Crystal & Space group & System & lab value & Method & Remark & Volume [Å³ per atom] \\
\hline
cubic Co$_{4}$FeRu$_{3}$ & Im-3m, cubic & - & - & DFT-LDA & doubtful & 11.5 \\
Cr3Si-type V$_{3}$Ge & - & - & volume = 13.65 Å³/atom (diffraction) & AM05 & - & 13.1 \\
rhombohedral KAuF$_{6}$ & R-3m, rhombohedral & - & volume = 14.83 Å³/atom (diffraction) & r2SCAN meta-GGA & - & 15.1 \\
cubic OsGe & P2$_{1}$3, cubic & - & - & r2SCAN meta-GGA & - & 14.7 \\
trigonal ordered Hf$_{1.5}$Zr$_{0.5}$In & P-3m1, trigonal & - & - & r2SCAN meta-GGA & - & 21.7 \\
monoclinic ordered Sr$_{0.25}$Ca$_{0.75}$Ge & Cm, monoclinic & [100] axis strained uniaxially by -2% & - & DFT (PBEsol) & - & 24.7 \\
orthorhombic VAlB & Cmcm, orthorhombic & - & - & CHGNet 0.3.0 (machine-learned potential) & - & 11.1 \\
YInSe3 & Cm & - & - & HSE06+D3(BJ) & - & 27.5 \\
In2Au4SbBi & Fmmm & - & - & DFT (PBEsol) & - & 23.1 \\
trigonal CsPbTlCl$_{6}$ & P312, trigonal & biaxially strained by -1% in the (11-20) plane & - & DFT (PBEsol) & - & 36.7 \\
TiTa4 & R-3m & -1.2% biaxial strain in the (0001) plane & - & PET-OMAD-S (machine-learned potential) & - & 17.3 \\
orthorhombic Ru$_{2}$CuAl$_{3}$ & Cmmm, orthorhombic & - & - & mBEEF & - & 12.9 \\
trigonal InAl$_{2}$P$_{2}$Sb & P3m1, trigonal & biaxially strained by +2.4% in the (0001) plane & - & DFT (PBEsol) & - & 25.3 \\
Ge2SiC & P-4m2 & +2.25% uniaxial strain along [110] & - & r2SCAN meta-GGA & - & 16.6 \\
tetragonal Au$_{2}$CdSiSe$_{4}$ & I-42m, tetragonal & - & - & DFT (PBEsol) & - & 24.8 \\
tetragonal ordered MgSe$_{0.5}$Te$_{0.5}$ & P4/mmm, tetragonal & - & - & MS2 & - & 23.3 \\